Simulation summary

## In5GaP6 (P3m1)
HSE06+D3(BJ) results
computed energy gap: 1.3 eV

## Ta5Rh (Cmmm)
DFT (r2SCAN) results
density of states within about 0.2 eV of the Fermi energy: 0.691 states/eV per atom

## Fe2Pd3Au (P4/mmm), without spin polarization
DFT (LDA) results
remark: doubtful: it includes the strain energy of another functional's geometry
E − E_FM (reference started ferromagnetic): 561.9 meV per Fe atom

## C40 chromium disilicide, [0001] axis strained by +1%, remaining dimensions unchanged
rSCAN results
computed energy gap: 0.5 eV
measured: unstrained CrSi2 (hexagonal C40, P6222): band gap 0.4 eV (quoted from earlier experiments)